| Formula | Functional | Unit-cell parameter a [Å] | Lattice constant c [Å] | ρ [g/cc] | Mean nearest-neighbour distance [Å] | Shortest center-to-vertex distance in the Ba coordination polyhedron [Å] | Longest Ba–neighbour distance in the first coordination sphere [Å] | experiment |
|---|---|---|---|---|---|---|---|---|
| rhombohedral BaTiO3 | GGA-PBE | 5.725 | 7.062 | 5.794 | 2.058 | 2.787 | 2.970 | a = 5.657, c = 6.957 Å (diffraction); BaTiO3 (tetragonal, P4mm): density 6000 kg/m³ |